Formula	Space group	System	Method	Result	lab value
AlGaNi₂Si	P3m1	-	r2SCAN	bulk modulus B 163 GPa	-
Ag11V12O36	C2	-	r2SCAN+U	shear elastic modulus 10 GPa; Young's modulus (Y) 27 GPa	-
SrGeP₂	P4₁2₁2	-	r2SCANh	magnetic moment per atom 0.00 μB/atom	-
ZrHfBa₂N₄	I4̄	-	r2SCAN	E_form -1.48 eV/atom	-
W₂Si	I4/mcm	-	r2SCAN	E_form -0.13 eV/atom	-
NaPO3	C2/c	-	r2SCAN	magnetic moment per atom 0.00 μB/atom	-
Co3Ge2	Pnma	-	r2SCAN	E_form -0.03 eV/atom	-
Al₃Ti₂	C2/m	-	PBEsol	ρ 3.75 g/cm³; energy above the convex hull of competing phases 25 meV per atom; N(E_F) 0.68 per eV per atom	-
Cu₃Ba	R3̄m	-	r2SCAN	energy above the convex hull of competing phases -5 meV per atom; N(E_F) 0.41 per eV per atom	-
ZnSiSe₂	Pnma	(100) slab	r2SCAN+rVV10	IP 5.68 eV	-
Ca₄Sr₄Ba₄H₅F₁₉	C2	(101̄) slab	r2SCAN	surface energy γ 0.61 J m-2	-
SnCaCs₂I₆	P2₁/c	-	r2SCAN+rVV10	shear elastic modulus 7 GPa; Young's modulus (Y) 19 GPa	-
CdIn2GeN4	Pmn21	(110) surface	r2SCAN	IP 5.26 eV	-
SnRh₂Sb₂	P6₃/mmc	-	r2SCAN+rVV10	magnetic moment per atom 0.00 μB/atom	-
TlGeCl3	Pc	carriers: holes	HSE06 with spin-orbit coupling where it matters, at 300 K	valence-band DOS effective mass m_d* from HSE06 0.91 m₀	-
PdBaSe	I4/mmm	-	r2SCAN	ρ 5.60 g/cm³; crystal binding energy relative to isolated atoms 4.10 eV/atom	-
ZnHgMg₂Se₄	I4̄2m	-	r2SCAN+rVV10, without spin-orbit coupling, averaged at 300 K, over all directions	direction-averaged hole mass 0.92 m₀	-
Li3SbS4	I-42m	-	r2SCAN+rVV10	ρ 2.62 g/cm³; energy above the convex hull of competing phases -18 meV per atom; crystal binding energy relative to isolated atoms 3.48 eV/atom	-
LiBaMgGaSiN4	I-4	site: Ba1	an estimate of Ce³⁺'s light (r2SCAN+U ΔSCF and a learned potential's force constants)	predicted Stokes shift ΔS of the Ce³⁺ activator 0.18 eV; predicted full width at half maximum of each of the two Ce³⁺ emission sub-bands at 300 K 172 meV	-
X1-La₂SiO₅	-	-	HSE06	volume per atom 14.7 Å³/atom	-
Au₂Nb	I4/mmm	-	r2SCAN	shear elastic modulus 48 GPa; Young's modulus (Y) 132 GPa	-
FeNi₁₄CaO₁₆	Cmmm	V_Ni×, Ni-rich limit	r2SCAN+U	E_form 0.96 eV	-
SnCd₃SF₆	Pc	-	r2SCAN+rVV10	magnetic moment per atom 0.00 μB/atom	-
L21 TiCo₂Ge	-	-	r2SCAN	magnetic moment per atom 0.50 μB/atom	saturation moment per atom = 0.485 μB (L2_1)
Au₂SrBa₄O₈	I4/mmm	-	r2SCAN	ρ 7.52 g/cm³; energy above the convex hull of competing phases 37 meV per atom; crystal binding energy relative to isolated atoms 4.71 eV/atom	-
CaMgSi	P4/nmm	-	r2SCAN	volume per atom 23.3 Å³/atom	CaMgSi (Pnma): volume = 22.68 Å³/atom (100 K, diffraction)
VRb₃Se₄	I4̄3m	(110) slab, slab: large	the study of adsorption in HSE06+D4 (starting from r2SCAN's structures)	H* adsorption energy ΔE_ads (hybrid DFT, HSE06+D4) 0.16 eV	-
CsMgSiTe3	P-31m	-	r2SCAN+rVV10	shear elastic modulus 15 GPa; Young's modulus (Y) 38 GPa	-
Fe₄Mn₆Ge₅Si	Cm	-	r2SCAN	shear elastic modulus 69 GPa; Young's modulus (Y) 167 GPa	-
Na2InAlSe4	I-42m	-	r2SCAN	magnetic moment per atom 0.00 μB/atom	-
OsSc₂K	P4/nmm	-	r2SCAN	shear elastic modulus 11 GPa; Young's modulus (Y) 28 GPa	-
AlY₂Si₂	Immm	(010) slab	r2SCAN	workfunction 4.22 eV	-